{"compound": "rhombohedral manganese vanadium aluminum sulfide Mn₂V₃AlS₈", "space_group": "R3̄m, rhombohedral", "method": "r2SCAN+rVV10", "volume per atom [Å3/atom]": 18.4}
{"compound": "antiperovskite Sr₃SnO", "method": "HSE06 hybrid DFT", "volume per atom [Å3/atom]": 27.4}
{"compound": "tetragonal tantalum phosphide TaP", "space_group": "I4₁md, tetragonal", "system": "(100) in-plane biaxial strain of -3%", "method": "DFT (PBEsol)", "volume per atom [Å3/atom]": 15.0}
{"compound": "tetragonal nickel aluminum silicide Ni₉Al₂Si", "space_group": "P4/mmm, tetragonal", "system": "at a pressure of 6 GPa", "method": "TM", "volume per atom [Å3/atom]": 10.4}
{"compound": "tetragonal BaTiO3", "space_group": "P4mm", "method": "HSE06 hybrid DFT", "volume per atom [Å3/atom]": 12.9, "lab value": "volume = 12.85 Å³/atom (diffraction)"}
{"compound": "hexagonal sodium strontium antimonide NaSrSb", "space_group": "P6₃/mmc, hexagonal", "system": "+1% axial strain in the [11̄00] direction", "method": "AM05", "volume per atom [Å3/atom]": 31.4}
{"compound": "monoclinic tungsten arsenide WAs₂", "space_group": "C2/m, monoclinic", "method": "HISS", "volume per atom [Å3/atom]": 15.9}
{"compound": "Cd2PbSe2Te", "space_group": "P3m1", "method": "r2SCAN meta-GGA", "volume per atom [Å3/atom]": 33.8}
{"compound": "Ga5N2P2Sb", "space_group": "R3m", "method": "r2SCAN meta-GGA", "volume per atom [Å3/atom]": 18.1}
{"compound": "orthorhombic scandium thallium telluride ScTlTe₃", "space_group": "Cmc2₁, orthorhombic", "method": "r2SCAN+D3(BJ)", "volume per atom [Å3/atom]": 33.4}
{"compound": "Tl2MnSnTe4", "space_group": "I-42m", "system": "-2% biaxial strain in the (001) plane", "method": "DFT (PBEsol)", "volume per atom [Å3/atom]": 29.4, "lab value": "unstrained Tl2MnSnTe4 (I-42m): volume = 31.72 Å³/atom (175 K, diffraction)"}
{"compound": "BaRuO4", "space_group": "I41/a", "method": "r2SCAN meta-GGA", "remark": "not the ground state", "volume per atom [Å3/atom]": 16.7}
{"compound": "monoclinic indium titanium oxide In₂Ti₂O₇", "space_group": "C2/m, monoclinic", "method": "SCAN+rVV10", "volume per atom [Å3/atom]": 13.6}
{"compound": "monoclinic hafnium titanium oxide HfTi₃O₈", "space_group": "C2/m, monoclinic", "method": "r2SCAN meta-GGA", "volume per atom [Å3/atom]": 10.9}
{"compound": "InGa2Al3As6", "space_group": "P3m1", "method": "DFT (PBEsol)", "volume per atom [Å3/atom]": 23.8}
{"compound": "tetragonal intermetallic MnRh₄CuGa₂", "space_group": "P4/mmm, tetragonal", "method": "DFT-LDA", "volume per atom [Å3/atom]": 12.8}